Task: estimate the HSE06 result for CuScS₂ (copper scandium sulfide) (space group P3m1).
Answer: net magnetization 0.0 μB/atom

Q: What does r²SCAN, an upper bound give for Pb2DyTaO6 (space group C2/c)?
A: The E_nonpolar − E_polar is 0.0 meV per atom and the ferroelectric switching barrier is 0.0 meV per atom.

Task: estimate the HSE06 result for AlClCuSb (space group Pmm2).
Answer: net magnetization 0.0 μB/atom

Task: estimate the r²SCAN result for FrUTaO₆ (francium uranium tantalum oxide) (space group P4₁22).
Answer: K0 98 GPa

Task: estimate the r²SCAN result for LiYPd₂As₂ (lithium yttrium palladium arsenide) (space group P-3m1).
Answer: electrical resistivity at 300 K 31 μΩ·cm

Q: What does r²SCAN give for LiHS (space group P4/nmm)?
A: The density ρ is 1.29 g/cm3, the E_compound − E_competing phases is 31 meV per atom and the cohesive energy per atom is 3.13 eV per atom.
Experiment gives LiHS (P42/mmc) a density of 1.38 g/cm³.

Task: estimate the r²SCAN+rVV10 result for Bi₂ClI (space group C2/m).
Answer: formation energy -0.6 eV per atom

Task: estimate the optB86b-vdW result for AlPS₄ (space group I-4).
Answer: V/N 22 Å^3/atom
As measured, AlPS4 (P222) has a volume of 23.99 Å³/atom (diffraction).